Simulation summary

A neutral K-site vacancy (site 1 of 2) in Fischer's salt (CoK3N6O12) (44-atom cell) was studied in BEEF-vdW, where its computed widest DOS gap near the Fermi level E_F equals 2.321 eV and its computed energy gap between occupied and unoccupied states equals 0.000 eV.
A Cu-on-Ge substitution (4-fold site) in titanite-type CaGe2O5 (C2/c, #15) (1 in 8) was studied in DD-RSH-CAM (remark: doubtful), where its computed widest DOS gap near the Fermi level E_F equals 3.519 eV.
Within HSE12s, a Na-on-Sr substitution in SrY2O4 (strontium yttrium oxide) (Cmcm, #63) (1 in 4) is found to have a computed widest DOS gap near the Fermi level E_F of 4.520 eV, a computed energy gap between occupied and unoccupied states of 0.146 eV, a net magnetic moment of the simulation cell (spin only) of 1 μ_B and a largest on-site spin moment of 0.258 μ_B. As measured, undoped SrY2O4 (Pnma) has a band gap of 6.1 eV (vacuum-ultraviolet reflectance).
Within HSE06, an Y-on-Sr substitution (site 2 of 3) in CaSr5O6 (C2/m, #12) (20% Y) is found to have a computed widest DOS gap near the Fermi level E_F of 4.615 eV and a computed energy gap between occupied and unoccupied states of 0.000 eV.
Within vdW-DF3-opt1, stannite CuZn2InS4 (I-42m) is found to have a computed widest DOS gap near the Fermi level E_F of 0.672 eV and a computed energy gap between occupied and unoccupied states of 0.672 eV.
Within HSE06, a neutral interstitial O atom in Al5In2AsSb6 (Imm2, #44) (28-atom cell) is found to have a computed widest DOS gap near the Fermi level E_F of 1.309 eV and a computed energy gap between occupied and unoccupied states of 1.309 eV.
A Ti-on-Ag substitution in AgBC4N4 (silver tetracyanoborate) (P-43m, #215) (1 in 4) was studied in PBEsol+SOC, where its computed widest DOS gap near the Fermi level E_F equals 2.459 eV and its computed energy gap between occupied and unoccupied states equals 0.000 eV.
Within HSE06+D3, a neutral H-site vacancy (site 1 of 2) in N2H3I3 (P21/m, #11) (32-atom cell) is found to have a computed widest DOS gap near the Fermi level E_F of 1.144 eV, a computed energy gap between occupied and unoccupied states of 1.144 eV, a net magnetic moment of the simulation cell (spin only) of 1 μ_B and a largest on-site spin moment of 0.491 μ_B.